DFT results

In$_2$GaP$_3$ (Imm2, no. 44), +1.5% uniaxial deformation along [100] / PBE+D3 / electron effective mass m*: 0.06 mₑ
zinc-blende SiGe (F-43m) / Tersoff (force field) (remark: without LO-TO splitting) / highest-frequency Γ mode without LO–TO splitting: 447 cm^-1 [measured: Si0.5Ge0.5 (diamond-type random alloy, Fd-3m): highest zone-centre phonon 490 cm⁻¹ (film, 300 K, Raman scattering)]
ZnSnPSb (I2$_1$2$_1$2$_1$, no. 24) / MACE-MPA-0+D3(BJ) (machine-learned potential) / atomic volume: 26.3 Å³ per atom
YLuAl2O6 (P-3m1, No. 164) / PBEsol / a-axis length: 3.397 Å / lattice parameter c: 11.37 Å / crystallographic density D$_x$: 6.045 g cm⁻³ / nearest-neighbor distance averaged over all atoms: 1.925 Å / minimum first-shell distance around O: 1.814 Å / distance from oxygen to the furthest atom in its first coordination sphere: 1.962 Å
Cd5HgSe2Te4 (P3m1) / PBE / formation energy per atom: -0.44 eV per atom
GeO8SnTi2 (P3, #143) / rigid-ion Morse (force field) / atomic volume: 23.4 Å³ per atom
RuNiAl$_2$ (Fm$\bar{3}$m, no. 225) / PBE / K$_0$: 182 GPa
NiCu$_4$ (C2/m, no. 12) / LDA / minimum first-shell distance around Ni: 2.458 Å / distance from nickel to the furthest atom in its first coordination sphere: 2.484 Å
Co2Ni2GeSi3 (Pm) / PBEsol / electronic density of states near the Fermi level (within about 0.2 eV): 0.361 states/eV per atom
GeSSe (P2$_1$/m, no. 11) / PBE+D3(BJ) / VRH shear modulus G: 23.12 GPa / Young's modulus (Voigt–Reuss–Hill average): 57.98 GPa / Poisson's ratio (Hill): 0.254
Mg$_5$ZnO$_6$ (Cmmm, no. 65), under 8 GPa pressure / PBEsol+D3(BJ) / hole conductivity effective mass (directional harmonic mean): 0.796 mₑ
Li8S3O (Pm-3m), +0.75% biaxial strain in the (001) plane / r2SCAN / electron effective mass m*: 0.46 mₑ
CoCu (Cm, no. 8) / r2SCAN (remark: doubtful: it includes the strain energy of another functional's geometry) / formation energy per atom: 0.12 eV per atom
RuCo2PdSi8 (P4/mmm) / MACE-MPA-0 (machine-learned potential) / min. optical phonon freq. at Γ (imag. as negative): 82.74 cm^-1
CaCd (Pm$\bar{3}$m, no. 221), with the lattice vectors of SrCd / MACE-MPA-0 (machine-learned potential) (remark: without LO-TO splitting) / highest-frequency Γ mode without LO–TO splitting: 92 cm^-1
CaFe$_2$Si$_4$O$_{12}$ (C2, no. 5) / r2SCAN (remark: not the ground state) / atomic volume: 11.3 Å³ per atom